- Hg3Se2Te (space group Pm, monoclinic): Stillinger-Weber (force field) volume 30 Å^3/atom
- Se2TeTi3 (space group C2/m, monoclinic): r2SCAN+D3(BJ) volume 20 Å^3/atom
- Cs2AgPbBr5Cl (space group I4mm): r²SCAN volume 35 Å^3/atom
- Cs4Pd2Te3Se (space group Pm): r2SCAN+D3(BJ) volume 36 Å^3/atom
- ordered Sc2Sn0.5Ge0.5O2 (space group Cmmm, orthorhombic): r²SCAN volume 17 Å^3/atom
- SrCuGe3 (space group Fmm2): r²SCAN volume 20 Å^3/atom
- ordered Sr0.5Ca0.5S2 (space group P4/nbm, tetragonal): SevenNet-l3i5 (machine-learned potential) volume 23 Å^3/atom
- Cl5Cs2IrO (space group Cmcm, orthorhombic): r²SCAN volume 29 Å^3/atom
- ordered Mg0.4Cd0.2Zn0.4Se (space group R3m, rhombohedral): r²SCAN volume 25 Å^3/atom
- CuInSn (space group F-43m, cubic): PET-OMAD-S (machine-learned potential) volume 21 Å^3/atom
- Sc4SeTe4 (space group P-1, triclinic): GGA-PBEsol volume 25 Å^3/atom
- AuNi2Sn4 (space group R-3m, rhombohedral): PET-OMat-S (machine-learned potential) volume 20 Å^3/atom
- CuCoS2 (space group P21/m): SevenNet-0 (machine-learned potential) volume 17 Å^3/atom
- IrCo2 (space group C2/m): GAM (remark: doubtful) volume 12 Å^3/atom
- CoFe4Pt (space group P2/m, monoclinic): r²SCAN volume 12 Å^3/atom
- Ce2Ru2Al (space group Cmce): GGA-PBEsol volume 20 Å^3/atom
- ordered SnSe0.75S0.25 (space group Cm, monoclinic): r2SCAN+rVV10 volume 26 Å^3/atom
- Ti3CoIr2Rh3Al3 (space group Imm2): r²SCAN volume 14 Å^3/atom
- AgCu7 (space group P2/m, monoclinic): HSE volume 13 Å^3/atom
- open-framework elemental silicon (Si24): PET-OMat-S (machine-learned potential) volume 22 Å^3/atom; vs measured: Si (Fd-3m): volume 20.02 Å³/atom (diffraction)
- Co2Ga8Mn (space group Cmmm, orthorhombic): GGA-PBEsol volume 16 Å^3/atom
- CMg6SiTe2 (space group Fm-3m, cubic): PET-OMAD-S (machine-learned potential) volume 21 Å^3/atom
- 2H-tungsten(IV) selenide (space group P63/mmc, hexagonal): rev-vdW-DF2 volume 21 Å^3/atom; vs measured: volume 20.26 Å³/atom (diffraction)
- Mg3RuSc4 (space group P4/mmm, tetragonal): PET-OMat-S (machine-learned potential) volume 22 Å^3/atom